First-principles data

At the DFT (PBEsol) level, ZrTiSiGe (space group Pmm2) shows a cell length a of 3.734 Å, a cell length b of 7.463 Å, a lattice parameter c of 4.791 Å, a mass per unit volume of 5.966 g/cm^3 and a mean nearest-neighbour (NN) spacing of 2.627 Å.
At the r2SCAN meta-GGA level, Ag3VO4 (space group C2/c) (-1.5% biaxial strain in the (001) plane) shows a lowest optical phonon frequency at Γ (imaginary shown as negative) of 41.30 cm-1, an average high-frequency dielectric constant of 5.814 and an orientationally averaged refractive index in the long-wavelength limit of 2.411.
At the rev-vdW-DF2 level, PI3 (space group R-3) (at 4 GPa) shows a volume of 29.9 Å^3/atom.
According to DFT (PBEsol), LiCaSn (space group P63/mmc) (remark: doubtful) has a near-Fermi-level density of states (DOS, window half-width ≈ 0.2 eV) of 0.572 states/eV per atom.
According to PBE+D3(BJ), HfSnS2Se2 (space group P3m1) has a ΔHf of -0.97 eV atom⁻¹.
According to DFT (PBEsol), SrZrO3 (space group Amm2) has a volume of 14.1 Å^3/atom. As measured, SrZrO3 (Pnma) has a volume of 13.79 Å³/atom (diffraction).
At the PET-MAD-S 1.6 (machine-learned potential) level, Zn4SSe3 (space group P3m1) shows a ΔHf of -0.90 eV atom⁻¹.
At the PBE+U level, CsV4O8 (space group Cm) shows a cell length a of 14.23 Å, a cell length b of 3.131 Å, a lattice parameter c of 10.07 Å and an angle β between the conventional lattice vectors a and c of 134.6 degrees.
At the DFT (PBE) level, cubic ZnS shows a volume of 20.1 Å^3/atom. When ZnS (F-43m) is measured, the volume is 19.09 Å³/atom (diffraction).
At the PET-MAD-S 1.6+D3(BJ) (machine-learned potential) level, scheelite LaNbO4 (+1.5% (001) biaxial strain, out-of-plane dimension fixed) shows a lowest optical phonon frequency at Γ (imaginary shown as negative) of 87.88 cm-1.
According to GLLB-SC, SnGe2Si3N8 (space group Pm) (+2% uniaxial strain along [001]) has a theoretical minimum direct band gap of 3.922 eV.
According to PW91, a free-standing 2D crystal of GeSe (remark: without LO-TO splitting) has an ω_max(Γ) of 226 cm-1.
At the Tersoff (force field) level, 2H-SiC (space group P63mc) (biaxially strained by +0.8% in the (10-10) plane) shows a volume of 9.9 Å^3/atom. In the lab, unstrained SiC (P63mc) shows a volume of 10.34 Å³/atom (diffraction).
According to PBE+D4, NaCuCl2 (space group Amm2) has a theoretical minimum direct band gap of 1.029 eV.
At the DFT (PBEsol) level, WC-type HfN shows a ΔHf of -1.57 eV atom⁻¹. In experiments on HfN (cubic, Fm-3m), the formation enthalpy is -88.24 kcal/mol.
According to DFT (PBEsol), PNbS4 (space group I-4) (biaxially strained by +2% in the (001) plane) has a lowest optical phonon frequency at Γ (imaginary shown as negative) of 96.84 cm-1.
At the DFT (PBE) level, Be12Pt (space group I4/mmm) (uniaxial [001] strain of +2.25%) shows a ⟨ε⊥⟩ of -0.212 %.
According to vdW-DF-C09, CoNi2Cu3 (space group Cm) has a near-Fermi-level density of states (DOS, window half-width ≈ 0.2 eV) of 1.360 states/eV per atom, a spin polarization near the Fermi level of -72.70 % and a largest single-site spin moment (m_max) of 1.529 μ_B.
At the vdW-DF2 level, rock-salt LaSb (space group Fm-3m) (-1% biaxial strain in the (001) plane) shows a volume of 37.5 Å^3/atom. In experiments on unstrained LaSb (Fm-3m), the volume is 34.35 Å³/atom (diffraction).
According to DFT (PBE), Cd3F2Br2Cl2 (space group Fmmm) (uniaxial [001] strain of -0.5%) (remark: doubtful) has a hole eff. mass (directional harmonic avg.) of 2.977 mₑ.
At the DFT (PBE) level, CsKClI (space group R3m) shows an arithmetic mean of the Voigt and Reuss shear moduli of 5.57 GPa, a Young's modulus (Voigt–Reuss–Hill average) of 14.31 GPa, a c11 of 17.04 GPa, a c12 of 7.08 GPa and a c13 of 8.53 GPa.
At the rigid-ion Morse (force field) level, cubic SrSnO3 (uniaxial [111] strain of -1%) shows a strain energy Es of 0.945 meV per atom and a stress along the uniaxial loading direction (positive for tension) of -2.252 GPa.
According to DFT (PBE), ordered InP0.75Sb0.25 (space group Amm2) (uniaxial [010] strain of +1.2%) has a volume of 29.0 Å^3/atom.
According to GFN1-xTB (tight binding), Ga5P2As2Sb (space group I-4m2) has a c44 of 35.70 GPa, a ν_VRH of 0.292, a hardness (Vickers, empirical estimate) of 4.488 GPa, a longitudinal sound speed in the polycrystalline material of 4.652 km/s, a polycrystalline shear wave velocity of 2.523 km/s and a θD^el of 289.5 K.
At the r2SCAN+D3(BJ) level, beta-Y2Si2O7 shows a volume of 12.9 Å^3/atom. In experiments on Y2Si2O7 (C2/m), the volume is 12.92 Å³/atom (280 K, diffraction).
At the r2SCAN meta-GGA level, YGaN2 (space group R-3m) shows a lowest optical phonon frequency at Γ (imaginary shown as negative) of 84.43 cm-1, an average high-frequency dielectric constant of 8.072 and an orientationally averaged refractive index in the long-wavelength limit of 2.841.
At the DFT (PBEsol) level, ordered Ge0.5Si0.5O2 (space group P321) (uniaxial [0001] strain of -1%) shows a cell length a of 5.124 Å, a lattice parameter c of 8.887 Å, a mass per unit volume of 2.707 g/cm^3, a mean nearest-neighbour (NN) spacing of 1.675 Å, a shortest Si–neighbor distance in the first coordination shell of 1.614 Å and a largest Si–ligand distance in the first coordination shell of 1.629 Å.
At the DFT (PBEsol) level, TiSiC2 (space group P3m1) shows a B0 of 190 GPa.
At the DFT (PBE) level, CuInTe2 (space group P4/mmm) (remark: doubtful: it includes the strain energy of another functional's geometry) shows a ΔHf of 0.01 eV atom⁻¹. Experimentally, CuInTe2 (I-42d) has a formation enthalpy of -107.1 kJ/mol.
According to PBE0@PBE, BaPbHf2O6 (space group P4/mmm) has a theoretical band gap of 5.62 eV.
According to DFT (PBE), wurtzite BN (+2% (10-10) biaxial strain, out-of-plane dimension fixed) has a mean nearest-neighbour (NN) spacing of 1.572 Å, a shortest N–neighbor distance in the first coordination shell of 1.572 Å and a largest N–ligand distance in the first coordination shell of 1.617 Å.
According to rev-vdW-DF2, ScGe2SbS5 (space group P3m1) (+1% biaxial strain in the (0001) plane) has a theoretical band gap of 0.80 eV.